{"compound": "Sc3RuIr2Ga3", "space_group": "P-62m", "method": "DFT-r2SCAN", "average volume per atom [Å3/atom]": 16.6}
{"compound": "Li8Pd", "space_group": "I4/mmm, no. 139", "method": "DFT-r2SCAN", "remark": "doubtful", "average volume per atom [Å3/atom]": 17.3}
{"compound": "Mn3Co5", "space_group": "Pmm2", "method": "MEAM (force field)", "average volume per atom [Å3/atom]": 11.3}
{"compound": "Hf2Ti4AgSb", "space_group": "Pm", "method": "PET-OMat-S (machine-learned potential)", "average volume per atom [Å3/atom]": 18.7}
{"compound": "Li5PSe", "space_group": "P4/mmm", "method": "DFT-HSE06", "average volume per atom [Å3/atom]": 15.0}
{"compound": "Cs2PbSe6Sn", "space_group": "P1, no. 1", "system": "(001)-plane biaxial strain: +1%", "method": "DFT-HSE06", "remark": "doubtful: it relaxed to a cell whose proportions differ from the given one's by over 8%", "average volume per atom [Å3/atom]": 38.4}
{"compound": "Bi2IInS4", "space_group": "C2/m, no. 12", "method": "PET-MAD-S 1.6 (machine-learned potential)", "average volume per atom [Å3/atom]": 27.2}
{"compound": "ordered Li3As0.5Sb0.5", "space_group": "P-6m2, no. 187", "method": "DFT-HSE06", "average volume per atom [Å3/atom]": 17.7}
{"compound": "IrNTe", "space_group": "P21/c", "method": "revTPSS", "average volume per atom [Å3/atom]": 15.4}
{"compound": "Lu2Mn2O3Se2", "space_group": "I4/mmm", "method": "PET-OMat-S (machine-learned potential)", "remark": "not the ground state", "average volume per atom [Å3/atom]": 16.8}
{"compound": "CoMn2Zn", "space_group": "F-43m, no. 216", "method": "DFT (LDA)", "remark": "not the ground state; doubtful", "average volume per atom [Å3/atom]": 10.9}
{"compound": "rhombohedral elemental sulfur", "system": "at 1.5 gigapascals", "method": "r2SCAN+D3(BJ)", "average volume per atom [Å3/atom]": 21.2, "experiment": "S (R-3) at ambient pressure: volume = 23.56 Å³/atom (183 K, diffraction)"}